Formula & Space group & Case & Theory & Remark & Result & experimental value \\
\hline
LiMgCrF₆ & P321 & - & PBE+U & - & mean atomic volume 11.1 Å³ per atom & - \\
MoWO₆ & Amm2 & (001) in-plane biaxial strain of -0.8% & LDA & - & calculated electronic band gap 1.41 eV & - \\
PZT 50/50 & I4mm & (001) in-plane biaxial strain of +1.5% & GGA-PBEsol & - & minimum optical phonon frequency ω_min at the Γ point (imaginary modes negative) -50.58 cm⁻¹; average high-frequency dielectric constant 6.951; n_avg (long-wavelength limit, mean over directions) 2.636; birefringence Δn (n_e − n_o) -0.032 & PbZr0.5Ti0.5O3 (alloy, P4mm): refractive index = 2.54 (film, ellipsometry at 633 nm); PbZr0.5Ti0.5O3 (perovskite, P4mm): electronic permittivity = 5.64 (film, spectroscopic ellipsometry) \\
Pd₃Ni₄ & R3̄m & moments aligned ferromagnetically & LDA & doubtful: it includes the strain energy of another functional's geometry & heat of formation 0.16 eV atom⁻¹ & - \\